Computed values

crystal & space group & case & functional & remark & result & experiment \\
\hline
intermetallic RuPt & P-6m2, no. 187 & (11-20) biaxial strain, ε∥ = +3%, ε⊥ = 0 & r²SCAN+SOC & - & N(E) within ~0.2 eV of EF 1.450 states/eV per atom; average vF 3.258 10⁵ m/s & - \\
rubidium lithium manganese oxide (RbLi7Mn2O6) & C2/m, no. 12 & - & r2SCAN meta-GGA & - & largest local magnetic moment (spin contribution) 4.300 μB & - \\
InGaAsP & Pmm2, no. 25 & - & PBE+D3(BJ) & doubtful: it includes the strain energy of another functional's geometry & formation energy -0.25 eV per atom & - \\
InGaSSe & - & 2D form, biaxial strain ε∥ = +3% & r²SCAN+D4 & - & VBM depth below vacuum 6.25 eV & - \\
HgZnSSe & R3m & - & DFT-LDA & doubtful: the gap is so narrow that the bands may be crossed or inverted & calculated minimum vertical band gap 0.096 eV & - \\
potassium tantalum niobium oxide (K2TaNbO6) & R3m, no. 160 & (11-20) biaxial strain, ε = -1.5% & r2SCAN meta-GGA & - & lattice strain Δd/d0 of the (11-20) planes 1.037 % & - \\
cadmium mercury zinc sulfide (CdHgZn2S4) & P3m1, no. 156 & (0001) biaxial strain, ε∥ = +3%, ε⊥ = 0 & r2SCAN meta-GGA & - & calculated E_gap 1.04 eV & - \\
GeSb2Te4 & - & 2D form & DFT (PBEsol) & - & electron affinity (EA) 4.13 eV & - \\
zirconium titanium iodide (ZrTiI8) & C2, no. 5 & (100) biaxial strain, ε = -1% & PBE+D3(BJ) & - & calculated E_gap 1.00 eV & - \\
magnesium thallium arsenide (Mg10TlAs) & Amm2, no. 38 & - & r²SCAN+rVV10 & - & N(E) within ~0.4 eV of EF 0.366 states/eV per atom & - \\
magnesium copper selenide (MgCuSe2) & P3m1, no. 156 & - & AM05 & - & DOS at the Fermi level 0.570 states/eV per atom; average vF 3.381 10⁵ m/s & - \\
scandium indium oxide (ScInO3) & P63/mmc, no. 194 & (10-10) biaxial strain, ε = +3% & DFT (PBEsol) & - & average in-plane stress (tensile positive) 6.008 GPa & - \\
CsRbPb2I6 & P4/mmm & on the lattice of CsRbPb2Br6 & DFT (PBEsol) & doubtful & calculated E_gap 0.38 eV & - \\
lanthanum nickel boride (La7Ni4B9) & C2/m, no. 12 & - & DFT (PBE) & - & net magnetic moment μ 0.00 μB/atom & - \\
NaCl-type SnS & - & - & DFT (PBEsol) & - & vL (polycrystal) 4.489 km s⁻¹; transverse acoustic velocity vT in polycrystalline form 2.517 km s⁻¹; θD^el 291.0 K & SnS (Pnma): longitudinal speed of sound 3715 m/s (ultrasonic pulse echo), transverse speed of sound 1.701 km/s (ultrasonic pulse echo), Debye temperature 190 K (effective lattice temperature seen by Sn, high-temperature region, 119Sn Mössbauer recoil-free fraction) \\
GeSi2N4 & P21/m, no. 11 & (001) biaxial strain, ε = -3% & PET-OMAD-S (machine-learned potential) & - & strain energy per atom 25.92 meV per atom; average in-plane stress (tensile positive) -12.90 GPa & - \\
zirconium bromide (ZrBr) & R-3m, no. 166 & - & r²SCAN+rVV10 & doubtful & N(E) within ~0.2 eV of EF 0.165 states/eV per atom & - \\
copper calcium gallium selenide (CuCa2GaSe4) & I-42m, no. 121 & - & PBEsol+D3(BJ) & - & minimum optical phonon frequency ω_min at the Γ point (imaginary modes negative) 38.40 1/cm & - \\
alpha-NaS & P-62m, no. 189 & uniaxial [11-20] strain of +1% & DFT (PBE) & - & directional harmonic mean hole mass ⟨1/mh*⟩⁻¹ 1.013 m0 & - \\
sodium indium oxide (NaInO2) & R-3m, no. 166 & (0001) biaxial strain, ε = +2.4% & DFT (PBEsol) & doubtful & directional harmonic mean hole mass ⟨1/mh*⟩⁻¹ 3.232 m0 & - \\
ferroelectric LiNbO3 & R3c & - & DFT-LDA & - & density ρ 4.831 g/cm^3; avg. NN distance rNN 1.907 Å; a-axis lattice constant 5.070 Å; length of lattice vector c 13.69 Å; minimum nearest-neighbour distance for Nb 1.883 Å & density 4.64 g/cm³ (298 K), a = 5.146, c = 13.859 Å (ferroelectric R3c, single crystal, hexagonal setting, single-crystal XRD) \\
aluminum lead tantalum oxide (AlPb2TaO6) & Pmm2, no. 25 & - & DFT (PBEsol) & - & calculated E_gap 1.50 eV & - \\
LiNO3 & R-3c & - & PW91 & - & calculated minimum vertical band gap 3.388 eV & - \\
Sn3GeTe8 & P2/m & - & PBE+D3(BJ) & - & volume 29.5 Å³/atom & - \\